First-principles data

At the GGA-PBEsol level, Sr₃In₂As₄ (space group C2/m, No. 12) shows a volume of 29.4 Å³ per atom. At the PET-OMat-S (machine-learned potential) level, TiNb₂Si₂C₅ (space group R3m, No. 160) shows a volume of 12.7 Å³ per atom. At the BLYP+D3(BJ) level, Na₃AuO (space group Pm-3m, No. 221) shows a volume of 17.5 Å³ per atom. At the GGA-PBEsol level, gallium niobate (GaNbO₄) (space group I-4, No. 82) shows a volume of 25.0 Å³ per atom. Measurements on GaNbO4 (C2) find a volume of 12.59 Å³/atom (diffraction). At the HSE06 level, Mg10GdY (space group C2/m) shows a volume of 24.8 Å³ per atom. At the GGA-PBEsol level, ZrNi₂Si₂ (space group I4/mmm, No. 139) (uniaxial strain ε = +0.75% along [001]) shows a volume of 13.4 Å³ per atom. In experiments on unstrained ZrNi2Si2 (I4/mmm), the volume is 13.61 Å³/atom (diffraction). At the bond-order (force field) level, ordered CdSe₀.₆Te₀.₄ (space group R3m, No. 160) (uniaxial strain ε = -0.75% along [0001]) shows a volume of 29.9 Å³ per atom. At the PET-MAD-S 1.6 (machine-learned potential) level, B₃N₂As (space group I-4m2, No. 119) (uniaxial strain ε = +2.25% along [110]) shows a volume of 8.2 Å³ per atom. According to optB88-vdW, hafnium ditelluride (HfTe₂) (space group P-3m1, No. 164) (pressurized to 1 GPa) has a volume of 30.6 Å³ per atom. At the BEEF-vdW level, Cu₂ZnGeTe₂S₂ (space group Fmm2, No. 42) shows a volume of 24.0 Å³ per atom. At the PET-OMAD-S (machine-learned potential) level, In₃Ga₂AlP₆ (space group C222, No. 21) shows a volume of 22.7 Å³ per atom. According to r²SCAN, VSi (space group P2₁3, No. 198) has a volume of 13.1 Å³ per atom. According to SevenNet-l3i5+D3(BJ) (machine-learned potential), LiAgCl₂ (space group I-42d, No. 122) has a volume of 22.4 Å³ per atom. At the HSE06 level, Ti₂RuSi₂ (space group C2/m, No. 12) shows a volume of 14.5 Å³ per atom. At the r²SCAN level, HfVGe₂ (space group Imm2, No. 44) shows a volume of 17.8 Å³ per atom. At the PET-OMAD-S (machine-learned potential) level, Hf₄Al₂Si₃Ge (space group Cm, No. 8) shows a volume of 16.7 Å³ per atom. According to LDA, Ta₂V₂WMo (space group P4mm, No. 99) has a volume of 14.9 Å³ per atom. According to LDA, Heusler MnNi₂Al has a volume of 11.2 Å³ per atom. At the GGA-PBEsol level, InAl2N3 (space group P3m1) (+2.25% biaxial strain in the (10-10) plane) shows a volume of 12.4 Å³ per atom. According to r²SCAN, InAl₃P₂As₂ (space group R3m, No. 160) (pressurized to 2 GPa) has a volume of 22.4 Å³ per atom. At the GGA-PBEsol level, rocksalt sodium bromide (space group Fm-3m, No. 225) (uniaxial strain ε = +2% along [110]) shows a volume of 26.1 Å³ per atom. In experiments on unstrained NaBr (Fm-3m), the volume is 26.65 Å³/atom (305 K, diffraction). According to MACE-MPA-0+D3(BJ) (machine-learned potential), Hf₃S₄Se₂ (space group P3m1, No. 156) has a volume of 22.3 Å³ per atom. According to GGA-PBEsol, Mg3ZnS4 (space group P-43m) has a volume of 21.7 Å³ per atom. According to GGA-PBEsol, bismuth oxyselenide (Bi₂O₂Se) (space group I4/mmm, No. 139) has a volume of 18.2 Å³ per atom. In experiments on Bi2O2Se (I4/mmm), the volume is 18.49 Å³/atom (diffraction). According to GGA-PBEsol, CaAu2Ge2 (space group I4/mmm) has a volume of 20.1 Å³ per atom. Experiment gives it a volume of 20.08 Å³/atom (diffraction). At the MACE-MPA-0+D3(BJ) (machine-learned potential) level, ordered GaTe₀.₅Se₀.₅ (space group R3m, No. 160) shows a volume of 27.0 Å³ per atom. According to HSE06, Y₂ZrAs₃ (space group I4/mmm, No. 139) has a volume of 22.8 Å³ per atom. According to HSE06, Cd5ZnSSe5 (space group R3) has a volume of 27.4 Å³ per atom. At the r2SCAN+SOC level, HfTi₂Pt₉ (space group P-3m1, No. 164) shows a volume of 15.4 Å³ per atom. At the r²SCAN level, RbScTe₂ (space group P6₃/mmc, No. 194) shows a volume of 34.4 Å³ per atom. According to HISS, Ca₂LuWO₆ (space group C2/m, No. 12) has a volume of 12.7 Å³ per atom. According to GGA-PBEsol, nickel ditelluride (NiTe₂) (space group Pa-3, No. 205) has a volume of 20.9 Å³ per atom. Experimentally, NiTe2 (P-3m1) has a volume of 22.94 Å³/atom (diffraction).